First-principles data

When P-phase NaNbO₃ [Pbcm] is calculated with optB86b-vdW, the volume is 11.9 Å³/atom. Experiment gives NaNbO3 (Pbcm) a volume of 11.92 Å³/atom (diffraction).
We ran LDA on zircon-type YCrO₄ and found that its formation energy is -2.92 eV/atom.
When BaCuTeF [P4/nmm] is calculated with HSE06, corrected for spin-orbit coupling, the formation energy is -2.13 eV/atom.
When scheelite-type NaIO₄ (at the r2SCAN+D4 geometry) is calculated with r2SCAN, the electronic permittivity is 3.03.
When VCo₃ [P6₃/mmc] is calculated with optB88-vdW, the lattice constant a is 4.963 Å and the lattice constant c is 12.093 Å. Experiment gives it a = 5.032, c = 12.27 Å (diffraction).
When Rb₄Ge(P₂Se₆)₂ [Pca2₁] is calculated with PBE+D3, the lattice constant a is 14.145 Å, the lattice constant b is 7.197 Å and the lattice constant c is 24.165 Å. Experiment gives it a = 14.188, b = 7.357, c = 24.291 Å (293 K, diffraction, on the paper's own axes).
When Ca₄PrO(BO₃)₃ [Cm] is calculated with PBE+D3, the electronic permittivity is 3.23.
When NaSi₃BO₈ [P-1] is calculated with PBE0, the lattice constant a is 6.826 Å, the lattice constant b is 7.229 Å, the lattice constant c is 7.464 Å, the cell angle α is 115.00 degrees, the cell angle β is 100.80 degrees and the cell angle γ is 106.98 degrees. Experimentally, NaSi3BO8 (P-1) has a = 7.839, b = 12.373, c = 6.807 Å (triclinic feldspar, B ordered in T1o, single crystal, 300 K, C-1 setting, single-crystal X-ray diffraction, on the paper's own axes).
When rocksalt SnTe is calculated with LAK (remark: negative for an imaginary frequency, so the structure is unstable in this method), the TO phonon at Γ is -104 cm⁻¹. In experiments on it, the zone-centre TO phonon is 3.2 meV (rock salt, 4 K).
When TiOCl [Pmmn] is calculated with rev-vdW-DF2, the lattice constant a is 3.237 Å, the lattice constant b is 3.997 Å and the lattice constant c is 7.508 Å. As measured, it has a = 3.789 Å (orthorhombic layered, 293 K, powder x-ray diffraction, on the paper's own axes).
When Li₂WO₃(TeO₃) [P2₁/c] is calculated with BEEF-vdW, the calculated band gap is 3.67 eV.
We ran PBE+D3 on spinel CdCr₂O₄ [Fd-3m] (remark: in its own antiferromagnetic order) and found that its net magnetic moment is 0.00 μB/atom.